DFT results

According to DFT (LDA), Sn3Cd2HgTe6 (P3m1) (remark: doubtful: the gap is so narrow that the bands may be crossed or inverted) has a computed min. direct gap of 0.277 eV. At the r2SCAN+SOC level, NaAuZn2Sn (I4mm) shows a formation energy per atom of -0.17 eV per atom. At the MACE-MPA-0 (machine-learned potential) level, W (Pm-3n) (+1% uniaxial strain along [110]) shows an atomic volume of 16.2 A^3/atom. In the lab, unstrained W (Pm-3n) shows a volume of 16.42 Å³/atom (diffraction). According to DFT (PBEsol), SrRhNiGa2 (I-4m2) (remark: without LO-TO splitting) has a highest Γ-point phonon frequency of 264 cm^-1. According to DFT (PBEsol), Ta2Nb4C3 (P-3m1) has a formation energy per atom of -0.59 eV per atom. At the DFT (PBEsol) level, Zr2N2Te (P63/mmc) (-2% biaxial strain in the (0001) plane) (remark: without LO-TO splitting) shows a highest Γ-point phonon frequency of 591 cm^-1. According to revPBE0, delafossite LaCuO2 (R-3m) has an atomic volume of 18.3 A^3/atom. As measured, it has a volume of 18.10 Å³/atom (diffraction). According to DFT (r2SCAN), RbAuSeO2 (C2/c) (remark: doubtful: two programs disagree under PBEsol) has a computed energy gap of 1.51 eV.